SevenNet-l3i5+D3(BJ) (machine-learned potential) gives tetragonal BiLiOSe (space group P4/nmm) (under biaxial strain of -2.25% in the (001) plane) a volume of 17.1 Å3/atom.

PET-OMat-S (machine-learned potential) gives Cs2CdSnI6 (space group Fm-3m) a volume of 46.8 Å3/atom.

PBEsol gives tetragonal GeMoO₄ (space group I4₁md) a volume of 10.4 Å3/atom.

MACE-MPA-0 (machine-learned potential) predicts that tetragonal NiRuMo₂ (space group I4/mmm) has a volume of 14.1 Å3/atom.

HSE06 gives cubic Pt₃Ru (space group Pm3̄m) a volume of 14.7 Å3/atom.

r2SCAN+D3(BJ) predicts that tetragonal Y₂O₂BrI (space group P4mm) has a volume of 22.0 Å3/atom.

PET-OMAD-S (machine-learned potential) predicts that Na3TaS2Se2 (space group Fmm2) has a volume of 24.0 Å3/atom.

PET-OMAD-S (machine-learned potential) gives monoclinic Bi₂Ni (space group C2/m) (at 1 gigapascals) a volume of 22.6 Å3/atom.

HSE06 gives tetragonal Ag₂Sr₂SeTeF₂ (space group P4mm) a volume of 21.6 Å3/atom.

r2SCAN predicts that orthorhombic ZnY₂Sb (space group Amm2) has a volume of 25.4 Å3/atom.

rVV10 gives monoclinic Hf₂TeSe₅ (space group Pm) a volume of 25.6 Å3/atom.

r2SCAN+rVV10 predicts that monoclinic Sn₂Ge₂S₃Te (space group Pm) has a volume of 25.0 Å3/atom.

PBEsol gives NbS (space group Cmcm) a volume of 15.1 Å3/atom. As measured, NbS (P-6m2) has a volume of 15.55 Å³/atom (diffraction).

MS1 predicts that pyrite-type PbO₂ has a volume of 13.2 Å3/atom. Experiment gives PbO2 (P42/mnm) a volume of 13.87 Å³/atom (diffraction).

LAK gives VSi (space group P213) a volume of 13.3 Å3/atom.

OFR2 gives SnTaGe2 (space group Pmc21) a volume of 21.7 Å3/atom.

PET-OMat-S (machine-learned potential) predicts that tetragonal Si₄C₃Ge (space group I4̄2m) (under uniaxial strain of -0.5% in the [110] direction) has a volume of 12.7 Å3/atom.

MACE-MPA-0 (machine-learned potential) gives trigonal Nb₂C (space group P3̄m1) a volume of 14.1 Å3/atom.

rev-vdW-DF2 predicts that InS (space group R-3m) has a volume of 26.8 Å3/atom. Experiment gives InS (Pnnm) a volume of 23.29 Å³/atom (diffraction).

r2SCAN gives tetragonal ZnSiBi₂ (space group I4̄2d) a volume of 30.6 Å3/atom.

PBEsol0+SOC gives orthorhombic Hg₂Mg₂STe₃ (space group Pmm2) a volume of 30.5 Å3/atom.

r2SCAN gives CaLi4P2 (space group R-3m) a volume of 16.6 Å3/atom.

r2SCAN+D3(BJ) predicts that tetragonal Cu₄As (space group I4/m) (under uniaxial strain of -1.2% in the [110] direction) has a volume of 12.2 Å3/atom.

SCAN+rVV10 gives tetragonal GaIr₂Mg (space group P4/mmm) a volume of 13.6 Å3/atom.